DFT results

We ran r2SCAN meta-GGA on monoclinic MgI2O8 in P2, no. 3 and found that its E_f is -0.61 eV/atom.
When monoclinic PtSnSe4 in C2/m, no. 12 (ISPIN = 1) is calculated with r2SCAN+rVV10, the mass per unit volume is 7.19 g/cm^3 and the energy of cohesion is 3.85 eV/atom.
In the lab, KHgBr3 (phase not stated) shows a formation enthalpy of -550.2 kJ/mol. When cubic KHgBr3 in P213, no. 198 is calculated with r2SCAN meta-GGA, the E_f is -1.07 eV/atom.
When monoclinic Cs3LuI6 in C2, no. 5 is calculated with r2SCAN+rVV10, the net spin moment is 0.00 μB/atom.
When hexagonal Mo3Ni3SiP2 in P-62m, no. 189 is calculated with r2SCAN meta-GGA, the E_f is -0.55 eV/atom.
When hexagonal CaCo4B in P6/mmm, no. 191 is calculated with r2SCAN meta-GGA, the mass per unit volume is 6.30 g/cm^3, the formation energy with respect to competing phases is 118 meV/atom, the energy of cohesion is 4.57 eV/atom and the DOS at E_F is 1.06 per eV per atom.
We ran DD-r2SCANH on monoclinic Na5VO4F2 in P21, no. 4 and found that its calculated band gap is 8.34 eV.
When orthorhombic Cs2AgMnCl5 in Pmn21, no. 31 is calculated with r2SCAN meta-GGA, the mass per unit volume is 3.50 g/cm^3, the formation energy with respect to competing phases is 46 meV/atom and the energy of cohesion is 3.25 eV/atom.
When orthorhombic CdVF4 in Cmmm, no. 65 is calculated with r2SCAN+U (remark: the magnetic order is undecided), the net spin moment is 0.50 μB/atom.
We ran r2SCAN+U on orthorhombic NiIrO4 in Cmmm, no. 65 and found that its net spin moment is 0.00 μB/atom.
When tetragonal InAlF4 in P4/mbm, no. 127 is calculated with HSE06 hybrid DFT, the calculated band gap is 3.71 eV.
We ran DFT (PBE) on hexagonal Zr3W2Ir3 in P63/mcm, no. 193 and found that its E_f is -0.54 eV/atom.
When rhombohedral EuCO3 in R-3c, no. 167 is calculated with r2SCAN meta-GGA, the E_f is -2.34 eV/atom.
We ran r2SCAN meta-GGA on monoclinic Ca2H(BH4)3 in C2, no. 5 and found that its net spin moment is 0.00 μB/atom.
As measured, Sb2O3 (Fd-3m) has a volume of 17.17 Å³/atom (diffraction). We ran r2SCAN+rVV10 on monoclinic Sb2O3 in P21, no. 4 and found that its mean atomic volume is 17.2 Å3/atom.
When Ba2LuTaO6 in Fm-3m (gap: G0W0) is calculated with the Bethe-Salpeter equation (on r2SCAN's bands), the E_b^BSE (lowest singlet exciton) is 0.640 eV, the offset above S_1 of the lowest singlet exciton that is not optically dark is 122 meV and the exciton singlet–triplet splitting is 135.3 meV.